Calculated properties

formula	space group	case	method	remark	result	measured
2H-gallium antimonide	-	-2.4% [11-20] uniaxial strain	SevenNet-l3i5 (machine-learned potential)	-	energy relative to the unstrained cell 2.364 meV/atom; uniaxial stress, positive in tension -1.045 GPa	-
N6Sc5Y	Pmmm	biaxially strained by -2% in the (001) plane	r2SCAN	-	energy relative to the unstrained cell 14.98 meV/atom; mean in-plane stress, positive in tension -9.943 GPa	-
ZrTaTi2Si4	Pmmm	-3.6% biaxial strain in the (100) plane, other dimensions held	PET-OMAD-S (machine-learned potential)	-	energy relative to the unstrained cell 40.46 meV/atom; mean in-plane stress, positive in tension -12.69 GPa	-
BiCsF4	R-3m	-	r2SCAN	-	hole mass (harmonic mean over directions) 1.911 m_e	-
SiGe	Imm2	-	r2SCAN	-	computed smallest direct gap 0.647 eV	-
WO3 (tungsten(VI) oxide)	P-42_1m	+1% [110] uniaxial strain	PBEsol	without LO-TO splitting	highest zone-center phonon 1032 cm-1	-
SnSe2 (tin diselenide)	-	free-standing 2D crystal, in-plane strain: +2%, biaxial	SevenNet-0 (machine-learned potential)	-	lowest optical phonon at the zone centre (negative if imaginary) 108.2 cm⁻¹	-
NaFeO2 (sodium ferrite)	C2/m	biaxially strained by +2% in the (001) plane	PBEsol	-	magnetic moment 0.00 μB/atom	unstrained NaFeO2 (R-3m): saturation moment per atom = 1.25 μB (in a saturating field, pulsed-field magnetization to 25 T)